Computed values

LiNaGe4N6 in #8 was studied in DFT-PBE, where its volume equals 12.1 Å³ per atom.
Within DFT-PBEsol, Sr4AlGa3Ge4 in P-6m2 is found to have a volume of 24.3 Å³ per atom.
Ni2CoTiSi2 in #26 was studied in PET-OMat-S (machine-learned potential), where its volume equals 12.3 Å³ per atom.
HfSeTe in P3m1 was studied in rev-vdW-DF2, where its volume equals 28.1 Å³ per atom.
Within PET-MAD-S 1.6 (machine-learned potential), Ta6CN2 in #149 is found to have a volume of 13.5 Å³ per atom.
Within DFT-PBEsol, Sn2NiCo2S2 in #12 is found to have a volume of 15.2 Å³ per atom.
Within r²SCAN+rVV10, hexagonal WO3 in #191 is found to have a volume of 14.9 Å³ per atom. Experimentally, WO3 (P6/mmm) has a volume of 14.99 Å³/atom (diffraction).
Within DFT-PBEsol, Al3GaN4 in #215 is found to have a volume of 10.7 Å³ per atom.
Within rev-vdW-DF2, BAs in #194 is found to have a volume of 18.2 Å³ per atom. In experiments on BAs (F-43m), the volume is 13.63 Å³/atom (diffraction).
chalcopyrite BeSiAs2 in I-42d was studied in DFT-PBEsol, where its volume equals 18.8 Å³ per atom.
Within PBE+D3(BJ), BiSb3Se2Te4 in #8 is found to have a volume of 30.2 Å³ per atom.
LuYO3 in #156 was studied in MACE-MPA-0 (machine-learned potential), where its volume equals 13.3 Å³ per atom.
Within DFT-r2SCAN, MoW2TeO12 in #1 is found to have a volume of 13.3 Å³ per atom.
Within DFT-PBEsol, alpha-Sc is found to have a volume of 23.6 Å³ per atom. As measured, it has a volume of 24.97 Å³/atom (diffraction).
ZnSn3O4 in #25 was studied in PBE+D3(BJ), where its volume equals 17.4 Å³ per atom.
B1 ScN was studied in r²SCAN+D3(BJ), where its volume equals 11.2 Å³ per atom. Measurements on it find a volume of 11.39 Å³/atom (diffraction).
Within DFT-PBE, ZrHfCN in #31 is found to have a volume of 12.4 Å³ per atom.
ZnMg3Cd4Te8 in #119 was studied in PET-OMAD-S+D3(BJ) (machine-learned potential), where its volume equals 31.8 Å³ per atom.
CoLiPO4 in #82 was studied in PET-OMat-S (machine-learned potential), where its volume equals 12.3 Å³ per atom. Experiment gives CoLiPO4 (Pnma) a volume of 10.16 Å³/atom (298 K, diffraction).
HgSrBaAs2 in #156 was studied in SevenNet-l3i5 (machine-learned potential), where its volume equals 31.7 Å³ per atom.
Within r²SCAN+rVV10, Mo2Si3C5 in #44 is found to have a volume of 11.4 Å³ per atom.
Within DFT-r2SCAN, Ga4PN3 in #215 is found to have a volume of 13.4 Å³ per atom.
Within MACE-MPA-0+D3(BJ) (machine-learned potential), β-GaSe in P63/mmc is found to have a volume of 24.8 Å³ per atom. Experimentally, it has a volume of 24.24 Å³/atom (diffraction).
PtRu3 in #44 was studied in DFT-PBEsol, where its volume equals 13.7 Å³ per atom.